formula & space group & system & functional & result & measured \\
\hline
SnMg₃SrN₄ & Cm, no. 8 & - & HSE06 & computed min. direct gap 2.064 eV & - \\
ordered Ba₀.₅Sr₀.₅Te & R3̄m, no. 166 & uniaxial [112̄0] strain of -1.5% & HSE06 & computed min. direct gap 2.907 eV; elastic strain energy 1.219 meV atom⁻¹; tension-positive uniaxial stress -0.624 GPa & - \\
RbCsHOBr & P1, no. 1 & keeping the CsRbHOCl lattice & HSE06 & computed min. direct gap 4.908 eV & - \\
SnRhZrLi & F4̄3m, no. 216 & under biaxial strain of -2.25% in the (001) plane & GW (G₀W₀@HSE06) & computed min. direct gap 2.087 eV & - \\
BP (boron phosphide) & P6̄m2, no. 187 & uniaxial [11̄00] strain of -3% & GW (G₀W₀@HSE06) & computed min. direct gap 1.353 eV & BP (F-43m): smallest direct gap = 4.25 eV (film, photo- and electroreflectance) \\
NaGeAs & P6₃mc, no. 186 & - & r2SCAN & computed min. direct gap 0.959 eV & - \\
ordered Hf₀.₇₅Zr₀.₂₅Se₂ & P3̄m1, no. 164 & - & HSE06 & computed min. direct gap 1.844 eV & - \\
Cd3ZnSe4 & P3m1 & on the lattice of Cd3ZnS4 & GW (G₀W₀@HSE06) & computed min. direct gap 2.231 eV & - \\
BN & P-6m2 & at 3 GPa & HSE12 & computed min. direct gap 6.192 eV & BN (hexagonal (h-BN), P63/mmc): smallest direct gap = 6.45 eV (film, doped, 300 K, photocurrent excitation spectroscopy) \\
Cu₆S₂Se & I4/mmm, no. 139 & - & HSE06 & computed min. direct gap 0.162 eV & - \\
CsYIn2I4Br2 & P1 & +1% uniaxial strain along [001] & evGW0@r2SCAN & computed min. direct gap 4.176 eV & - \\
AlY₃As₄ & R3m, no. 160 & - & r2SCAN & computed min. direct gap 1.660 eV & - \\